[GGA-PBE] BC₂N (P222₁, #17), at 6 GPa: length of lattice vector a = 3.583 Å, lattice parameter b = 3.632 Å, lattice constant c = 3.589 Å, theoretical density = 3.473 g/cm3, ⟨dNN⟩ = 1.548 Å, min. C–1NN distance = 1.534 Å
[GGA-PBEsol] Ru₂CaSrO₆ (I4̄2m, #121): length of lattice vector a = 5.420 Å, lattice constant c = 7.877 Å, theoretical density = 6.113 g/cm3, ⟨dNN⟩ = 2.067 Å, min. O–1NN distance = 1.969 Å, maximum first-shell O–neighbour separation r_max = 1.973 Å
[GGA-PBEsol] InSc₂Y₃N₆ (Cm, #8), +1% biaxial strain in the (001) plane: maximum first-shell In–neighbour separation r_max = 2.529 Å, perpendicular strain ε⊥ along the (001) normal = -0.591 %
[LDA] rock-salt YSe (Fm-3m): near-Fermi-level density of states (DOS, window half-width ≈ 0.2 eV) = 0.459 states/eV per atom, Fermi velocity averaged over the Fermi surface = 9.093 10⁵ m/s, Hill-averaged shear modulus GH = 39.17 GPa, isotropic Young's modulus in the Voigt–Reuss–Hill (VRH) scheme = 103.4 GPa, elastic stiffness constant C11 = 241.8 GPa, elastic stiffness constant C12 = 22.86 GPa
[GFN1-xTB (tight binding)] Ti₃HfO₈ (Pmmm, #47), +0.8% uniaxial strain along [010]: energy difference ΔE with respect to the unstrained lattice = 0.492 meV/atom, σ (uniaxial, tension positive) = 2.018 GPa
[GGA-PBEsol] calcium orthosilicate (Ca₂SiO₄) (P2₁/c, #14), -4.5% uniaxial strain along [100]: me* = 0.47 mₑ
[GGA-PBEsol] molybdenum (Mo) (Im3̄m, #229): near-Fermi-level density of states (DOS, window half-width ≈ 0.2 eV) = 0.622 states/eV per atom, Fermi velocity averaged over the Fermi surface = 8.048 10⁵ m/s, Hill-averaged shear modulus GH = 128.8 GPa, isotropic Young's modulus in the Voigt–Reuss–Hill (VRH) scheme = 335.2 GPa, elastic stiffness constant C11 = 497.8 GPa, elastic stiffness constant C12 = 171.6 GPa; vs measured: shear modulus 125.6 GPa (bcc, polycrystal, 293 K), Young's modulus 317 GPa (bcc, 294 K), C11 460 GPa (single crystal, 293 K, ultrasonic), C12 172.4 GPa (bcc, single crystal, 298 K)
[GGA-PBE] Al2PBr (R-3m), at 2 GPa: volume change = -3.811 %
[GGA-PBEsol] VHgPb₃P₄ (P4̄3m, #215), at 6 GPa (remark: doubtful): near-Fermi-level density of states (DOS, window half-width ≈ 0.2 eV) = 0.486 states/eV per atom
[GGA-PBEsol] Cd₂SSe, 2D form (remark: doubtful): IP = 4.95 eV
[PET-MAD-S 1.6 (machine-learned potential)] Ge2N2O (Cmc21), -1% biaxial strain in the (100) plane: energy difference ΔE with respect to the unstrained lattice = 1.833 meV/atom, average in-plane normal stress (+ tensile, − compressive) = -2.035 GPa
[GGA-PBEsol] Bi₂Sr₂O₄BrCl (Amm2, #38), -1.5% biaxial strain in the (001) plane: orientationally averaged effective hole mass (harmonic average) = 2.586 mₑ
[rev-vdW-DF2] PtSnVSe₆ (P3m1, #156), +0.5% uniaxial strain along [11-20]: net spin moment = 0.14 μB/atom
[HSE] VWS₂Se₂ (P3m1, #156): maximum spin magnetic moment on a single atom = 1.027 Bohr magnetons
[SevenNet-0 (machine-learned potential)] CSiO₄ (P6₃, #173): softest optical mode frequency at q = 0 (negative if unstable) = -102.0 cm-1
[r²SCAN+D4] MgKSb (P4/nmm, #129) (remark: doubtful): orientationally averaged effective hole mass (harmonic average) = 0.561 mₑ
[PBE+D4] carbon (C) (Fd3̄m, #227), -1% biaxial strain in the (001) plane: volume per atom = 5.5 Å³/atom; vs measured: unstrained C (Fd-3m): volume 5.67 Å³/atom (303 K, diffraction)
[GGA-PBEsol] MoWTaP₃ (P3m1, #156): c-axis resistivity scaling figure of merit (ρ0λ) = 10.88 10⁻¹⁶ Ω m²
[GGA-PBE] Pb₃CaI₈, 2D form, +0.75% biaxial strain in its plane: E_vac − E_CBM = 3.79 eV
[GGA-PBEsol] SrSe₂ (I4/mcm, #140): softest optical mode frequency at q = 0 (negative if unstable) = -34.10 cm-1, mean electronic dielectric constant ε∞ = 7.621, directionally averaged long-wavelength refractive index = 2.761
[GGA-PBEsol] lanthanum(III) fluoride (LaF₃) (Pnma, #62), +1% uniaxial strain along [100], other dimensions held (remark: doubtful: the result may have an error that comes from the set-up or the analysis): orientationally averaged effective hole mass (harmonic average) = 7.321 mₑ
[SevenNet-l3i5 (machine-learned potential)] TiNbSr₂O₆ (I4/m, #87): volume per atom = 12.9 Å³/atom
[r²SCAN+D3(BJ)] Lu2Bi2AsCl (P3m1), at 4 GPa: length of lattice vector a = 3.728 Å, lattice constant c = 25.62 Å, theoretical density = 9.458 g/cm3, ⟨dNN⟩ = 2.895 Å, min. Bi–1NN distance = 2.790 Å, maximum first-shell Bi–neighbour separation r_max = 3.728 Å
[GFN1-xTB (tight binding)] AlB₃P₄ (Imm2, #44): near-Fermi-level density of states (DOS, window half-width ≈ 0.2 eV) = 0.133 states/eV per atom